{"compound": "lonsdaleite silicon", "system": "ε_biax = -2.4% in the (11-20) plane", "method": "HSEsol", "theoretical band gap [eV]": 0.3, "experiment": "unstrained Si (4-layer polytype, P63/mmc): band gap = 1.2 eV (optical transmission)"}
{"compound": "C6H7NO3", "space_group": "P2_1/m, #11", "system": "under 6 GPa pressure", "method": "r²SCAN+rVV10", "harmonic mean of the directional hole effective masses [m_e]": 1.718}
{"compound": "Sr3Ir", "space_group": "P6322", "method": "TM", "remark": "doubtful: it includes the strain energy of another functional's geometry", "formation energy from the elements [eV per atom]": 0.0}
{"compound": "Au5Zn4Al", "space_group": "P4/mmm, #123", "method": "PET-OMAD-S (machine-learned potential)", "lowest zone-centre optic mode frequency (negative when imaginary) [cm^-1]": 34.15}
{"compound": "MnFe6Pt", "space_group": "Pmm2, #25", "method": "r2SCAN meta-GGA", "DOS near E_F (about ±0.2 eV) [states/eV per atom]": 0.620, "spin polarisation in the vicinity of the Fermi level [%]": -56.23, "largest local spin magnetic moment μ_spin [μ_B]": 3.495}
{"compound": "Ca3C", "space_group": "Cmme, #67", "method": "GGA-PBEsol", "formation energy from the elements [eV per atom]": 0.4}
{"compound": "UCu2P2", "space_group": "P-3m1, #164", "method": "r2SCAN meta-GGA", "magnetic moment per atom [Bohr magnetons per atom]": 0.4}
{"compound": "2H-copper aluminum oxide", "method": "HSE06 hybrid DFT", "theoretical band gap [eV]": 3.5}
{"compound": "SrPtAs2", "space_group": "Cmcm, #63", "method": "PET-OMat-S (machine-learned potential)", "lowest zone-centre optic mode frequency (negative when imaginary) [cm^-1]": 38.06}
{"compound": "Pb2ZnMoO6", "space_group": "I4/m, #87", "method": "r2SCAN meta-GGA", "formation energy from the elements [eV per atom]": -1.7}
{"compound": "ordered GaAs0.2Sb0.8", "space_group": "I-4, #82", "method": "r2SCAN meta-GGA", "V/N [Å³ per atom]": 28}
{"compound": "carbon ditelluride", "space_group": "Pbcn, #60", "method": "HSE06+D3", "length of lattice vector a [Å]": 6.620, "b lattice parameter [Å]": 8.581, "length of lattice vector c [Å]": 8.152, "crystal density [g cm⁻³]": 3.833, "mean nearest-neighbour (NN) spacing [Å]": 1.896, "distance from carbon to the closest atom in its first coordination shell [Å]": 1.896}
{"compound": "ZrNi4S4", "space_group": "I-42m, #121", "method": "HSE06 hybrid DFT", "formation energy from the elements [eV per atom]": -0.5}
{"compound": "lithium disulfide", "space_group": "P6_3/mmc, #194", "system": "ε_biax = +1.5% in the (0001) plane", "method": "HSE06 hybrid DFT", "theoretical smallest valence-to-conduction band gap at the same k-point [eV]": 2.415, "harmonic mean of the directional hole effective masses [m_e]": 0.868, "elastic strain energy [meV/atom]": 2.134, "direction-averaged in-plane stress σ_ip (positive for tension) [GPa]": 1.477}
{"compound": "V3InN", "space_group": "Cmcm", "method": "HSE06 hybrid DFT", "DOS near E_F (about ±0.2 eV) [states/eV per atom]": 0.410}
{"compound": "PtAsS", "space_group": "P2_13, #198", "system": "same cell size and shape as PtSbS", "method": "LAK", "theoretical band gap [eV]": 0.0}
{"compound": "Al4B2N2As3P", "space_group": "P1, #1", "method": "GGA-PBEsol", "onset energy of strong light absorption (abs. coeff. 10/μm) [eV]": 2.293, "optical reflectance for 589 nm light [%]": 34.09, "n at 589 nm": 3.783, "imaginary refractive index (589 nm)": 0.290, "n at 193 nm": 1.831, "imaginary refractive index (193 nm)": 2.737}
{"compound": "RhPdIn2", "space_group": "Fm-3m, #225", "method": "PET-OMat-S (machine-learned potential)", "remark": "without LO-TO splitting", "ω_max(Γ) [cm^-1]": 146}
{"compound": "Ni9AlSn2", "space_group": "I4/mmm, #139", "system": "I4/mmm site ordering, fraction of unlike pairs = 56%", "method": "r2SCAN meta-GGA", "crystal density [g cm⁻³]": 9.095, "mean nearest-neighbour (NN) spacing [Å]": 2.525, "length of lattice vector a [Å]": 5.158, "length of lattice vector c [Å]": 21.76}
{"compound": "CaCoGe", "space_group": "Pnma, #62", "system": "under 6 GPa pressure", "method": "DFT-LDA", "DOS near E_F (about ±0.4 eV) [states/eV per atom]": 0.721}
{"compound": "BeCdHgSe3", "space_group": "P3m1", "system": "+1% biaxial strain in the (0001) plane, other dimensions held", "method": "GGA-PBEsol", "theoretical smallest valence-to-conduction band gap at the same k-point [eV]": 0.260}
{"compound": "CsGeH", "space_group": "P2_1/m, #11", "method": "HSE06 hybrid DFT", "theoretical smallest valence-to-conduction band gap at the same k-point [eV]": 1.439}
{"compound": "La4Bi3Te", "space_group": "P2/c, #13", "system": "ε_biax = -1% in the (100) plane", "method": "HISS", "V/N [Å³ per atom]": 35}
{"compound": "ordered MgS0.125Se0.875", "space_group": "P3m1, #156", "system": "ε_biax = -3% in the (0001) plane", "method": "SCAN+rVV10", "theoretical smallest valence-to-conduction band gap at the same k-point [eV]": 3.265}